First-principles data

## TaLuS4 [P2/m]
HSE12s results
computed electronic band gap: 0.88 eV

## InAlGa2Se2S2 [P3m1], 2/2 SL
HSE06+D3 results
computed electronic band gap: 1.84 eV

## Ga2BiSb [P-4m2], 4 + 4 superlattice
HSE06 results
computed electronic band gap: 0.00 eV

## HfGeO4 [I41/amd]
TASK results
computed electronic band gap: 6.26 eV

## Cd10AgCu [P4/mmm], 2/2 SL
EV93 results
computed electronic band gap: 0.00 eV

## InHSe [P-1]
RS-DDH results
computed electronic band gap: 2.55 eV

## Ga2B2P3Sb [P3m1]
revTPSS results
computed electronic band gap: 0.00 eV

## BiAl2Rb2AsH2 [Pm], 3/3 SL
PBEsol results
computed electronic band gap: 1.21 eV

## PbSnCo2Mn2Zr2 [P-4m2], 1/1 SL
HSE06 results
remark: not the ground state; doubtful: the cells may be in different spin or electronic states, so their differences needn't come from the stated change
computed electronic band gap: 0.00 eV

## GaAgSeS [P-4m2], 2/2 SL
B3LYP results
computed electronic band gap: 1.47 eV
experiment: GaAgSeS (alloy, I-42d): band gap 2.33 eV (nanostructure, UV-vis absorption edge extrapolation)

## Ni3GaTe2, sheet, two layers, turned 180°, Te over Te
HISS results
computed electronic band gap: 0.00 eV

## Ir5Cu5In2 [P2/m], 1/1 SL
MS-PBEl results
computed electronic band gap: 0.00 eV

## Cs2BiSbS4 [P3m1], 3 + 3 superlattice
HSE06 results
computed electronic band gap: 1.09 eV

## Cu2Al2Rh [P4/n], 2/2 SL
PBEsol results
computed electronic band gap: 0.00 eV

## WMoBa2O8 [I-4], 1/1 SL
PBEsol results
computed electronic band gap: 4.15 eV

## hexagonal GaP
LDA results
computed electronic band gap: 1.21 eV
experiment: GaP (wurtzite, P63mc): band gap 2.13 eV (nanostructure, 4 K)